When C18H10S4 in P-1 is calculated with r2SCAN+D3(BJ), the a-axis length is 7.259 Å, the b-axis length is 7.283 Å, the length of lattice vector c is 8.138 Å, the ρ is 1.530 g/cm³, the average nearest-neighbor distance is 1.239 Å and the shortest center-to-vertex distance in the S coordination polyhedron is 1.646 Å.

We ran r2SCAN on famatinite (Cu3SbS4) (+0.5% uniaxial strain along [001]) and found that its a-axis length is 5.360 Å, its length of lattice vector c is 10.80 Å, its ρ is 4.719 g/cm³, its average nearest-neighbor distance is 2.308 Å, its shortest center-to-vertex distance in the Sb coordination polyhedron is 2.439 Å and its longest Sb–neighbour distance in the first coordination sphere is 2.439 Å. Experiment gives unstrained Cu3SbS4 (famatinite, I-42m) a density of 4.52 g/cm³ (given as specific gravity). Experiment gives unstrained Cu3SbS4 (tetragonal famatinite, I-42m) a = 5.384, c = 10.762 Å (ceramic, 300 K, powder XRD).

When MnLi2Cl4 in No. 121 (spins parallel) is calculated with PBEsol, the a-axis length is 5.538 Å, the length of lattice vector c is 10.67 Å, the ρ is 2.138 g/cm³ and the average nearest-neighbor distance is 2.339 Å.

We ran r2SCAN on Ga2In5PSb6 in No. 160 (+2% biaxial strain in the (0001) plane) and found that its a-axis length is 4.578 Å, its length of lattice vector c is 76.22 Å, its ρ is 5.311 g/cm³, its average nearest-neighbor distance is 2.723 Å, its shortest center-to-vertex distance in the In coordination polyhedron is 2.729 Å and its longest In–neighbour distance in the first coordination sphere is 2.848 Å.

We ran r2SCAN on Zn4Cu3Ag in No. 123 (-1.5% uniaxial strain along [001]) and found that its a-axis length is 3.998 Å, its length of lattice vector c is 6.613 Å, its ρ is 8.799 g/cm³, its average nearest-neighbor distance is 2.563 Å and its longest Ag–neighbour distance in the first coordination sphere is 2.827 Å.

When BaMg2LaFe in P4/mmm (+1% biaxial strain in the (001) plane) is calculated with r2SCAN, the a-axis length is 5.447 Å, the length of lattice vector c is 4.863 Å, the ρ is 4.382 g/cm³, the average nearest-neighbor distance is 2.792 Å, the shortest center-to-vertex distance in the Fe coordination polyhedron is 2.432 Å and the longest Fe–neighbour distance in the first coordination sphere is 2.723 Å.

We ran r2SCAN on In4LiY5 in No. 123 and found that its a-axis length is 3.644 Å, its length of lattice vector c is 19.75 Å, its ρ is 5.765 g/cm³, its average nearest-neighbor distance is 3.233 Å, its shortest center-to-vertex distance in the In coordination polyhedron is 3.205 Å and its longest In–neighbour distance in the first coordination sphere is 4.055 Å.

When PtVMn4C2 in No. 71 is calculated with PBEsol, the a-axis length is 2.677 Å, the b-axis length is 5.273 Å, the length of lattice vector c is 11.21 Å, the ρ is 10.28 g/cm³ and the average nearest-neighbor distance is 2.077 Å.

We ran r2SCAN on Ir5W in No. 38 (-1.2% biaxial strain in the (100) plane) and found that its a-axis length is 4.435 Å, its b-axis length is 2.725 Å, its length of lattice vector c is 14.18 Å, its ρ is 22.20 g/cm³, its average nearest-neighbor distance is 2.705 Å and its shortest center-to-vertex distance in the W coordination polyhedron is 2.688 Å.

When CoSnF6 in I4/m (spins ferromagnetic) is calculated with PBEsol, the a-axis length is 5.485 Å, the length of lattice vector c is 7.952 Å, the ρ is 4.049 g/cm³ and the average nearest-neighbor distance is 1.984 Å.

When Nb2SSeTe2 in No. 156 (P3m1 order with 0% unlike pairs) is calculated with r2SCAN+rVV10, the a-axis length is 3.548 Å, the length of lattice vector c is 26.75 Å, the ρ is 6.288 g/cm³ and the average nearest-neighbor distance is 2.626 Å.

We ran HSE06+D3 on C5H5Cl3Ti in No. 11 (at 1.5 GPa) and found that its a-axis length is 6.309 Å, its b-axis length is 10.15 Å, its length of lattice vector c is 6.396 Å, its ρ is 1.991 g/cm³ and its average nearest-neighbor distance is 1.403 Å. In the lab, C5H5Cl3Ti (P21/m) shows a = 6.589, b = 10.395, c = 6.69 Å (296 K, X-ray diffraction, on the paper's own axes).

When C18H10Cl2O2Se2 in No. 2 is calculated with r2SCAN+D3(BJ), the a-axis length is 3.878 Å, the b-axis length is 8.812 Å, the length of lattice vector c is 11.29 Å, the ρ is 2.106 g/cm³, the average nearest-neighbor distance is 1.274 Å and the shortest center-to-vertex distance in the Cl coordination polyhedron is 1.738 Å.

We ran r2SCAN+D3(BJ) on C4F12O5Sb2 in No. 15 (at 3 GPa) and found that its a-axis length is 11.98 Å, its b-axis length is 13.04 Å, its length of lattice vector c is 8.416 Å, its ρ is 3.648 g/cm³, its average nearest-neighbor distance is 1.517 Å and its shortest center-to-vertex distance in the C coordination polyhedron is 1.252 Å.

When Mn3Pd4In in I4/mmm is calculated with PBEsol (remark: not the ground state), the a-axis length is 4.120 Å, the length of lattice vector c is 14.13 Å, the ρ is 9.764 g/cm³, the average nearest-neighbor distance is 2.687 Å, the shortest center-to-vertex distance in the In coordination polyhedron is 2.761 Å and the longest In–neighbour distance in the first coordination sphere is 2.913 Å.

When Ir3UB2 in No. 191 (+0.5% uniaxial strain along [0001]) is calculated with PBEsol, the a-axis length is 5.380 Å, the length of lattice vector c is 3.158 Å, the ρ is 17.54 g/cm³, the average nearest-neighbor distance is 2.364 Å, the shortest center-to-vertex distance in the U coordination polyhedron is 3.106 Å and the longest U–neighbour distance in the first coordination sphere is 3.158 Å. When unstrained Ir3UB2 (CeCo3B2 type, P6/mmm) is measured, a = 5.369, c = 3.181 Å.

When C in No. 166 (+0.5% uniaxial strain along [0001]) is calculated with r2SCAN+rVV10, the a-axis length is 2.455 Å, the length of lattice vector c is 20.60 Å, the ρ is 2.225 g/cm³, the average nearest-neighbor distance is 1.418 Å, the shortest center-to-vertex distance in the C coordination polyhedron is 1.418 Å and the longest C–neighbour distance in the first coordination sphere is 1.418 Å. Experimentally, unstrained C (phase not stated) has a density of 3.52 g/cm³ (denser of two forms listed).

We ran r2SCAN on SnHgSr2 in No. 225 and found that its a-axis length is 8.051 Å, its ρ is 6.295 g/cm³ and its average nearest-neighbor distance is 3.486 Å.

When SnGePb4 in No. 164 (at 2 GPa) is calculated with r2SCAN, the a-axis length is 4.588 Å, the length of lattice vector c is 23.34 Å, the ρ is 7.964 g/cm³, the average nearest-neighbor distance is 2.814 Å, the shortest center-to-vertex distance in the Pb coordination polyhedron is 2.714 Å and the longest Pb–neighbour distance in the first coordination sphere is 2.924 Å.

When Zn2Hg4S3Te3 in No. 156 (at 4.5 GPa) is calculated with r2SCAN, the a-axis length is 4.203 Å, the length of lattice vector c is 20.65 Å, the ρ is 7.422 g/cm³, the average nearest-neighbor distance is 2.465 Å, the shortest center-to-vertex distance in the S coordination polyhedron is 2.272 Å and the longest S–neighbour distance in the first coordination sphere is 2.559 Å.

When hexagonal Ge2Bi2Te5 in P-3m1 (-1.6% biaxial strain in the (0001) plane) is calculated with r2SCAN+rVV10, the a-axis length is 4.236 Å, the length of lattice vector c is 17.75 Å, the ρ is 7.231 g/cm³, the average nearest-neighbor distance is 2.994 Å, the shortest center-to-vertex distance in the Bi coordination polyhedron is 3.032 Å and the longest Bi–neighbour distance in the first coordination sphere is 3.255 Å. When unstrained Ge2Bi2Te5 (P-3m1) is measured, a = 4.299 Å (powder X-ray diffraction). When unstrained Ge2Bi2Te5 (trigonal, P-3m1) is measured, the density is 7.244 g/cm³ (from X-ray cell).

When Ir2Fe in No. 12 (spins parallel) is calculated with PBEsol, the a-axis length is 9.648 Å, the b-axis length is 2.686 Å, the length of lattice vector c is 6.249 Å, the ρ is 18.67 g/cm³ and the average nearest-neighbor distance is 2.581 Å.

When FeN3O3Br in No. 186 is calculated with HSE06+D3, the a-axis length is 7.377 Å, the length of lattice vector c is 6.244 Å, the ρ is 2.548 g/cm³, the average nearest-neighbor distance is 1.365 Å, the shortest center-to-vertex distance in the Fe coordination polyhedron is 1.652 Å and the longest Fe–neighbour distance in the first coordination sphere is 1.652 Å.

When Hg4Sr2Ba in No. 71 (-4.5% biaxial strain in the (001) plane) is calculated with r2SCAN, the a-axis length is 4.118 Å, the b-axis length is 4.805 Å, the length of lattice vector c is 22.37 Å, the ρ is 8.364 g/cm³, the average nearest-neighbor distance is 3.158 Å and the shortest center-to-vertex distance in the Ba coordination polyhedron is 3.514 Å.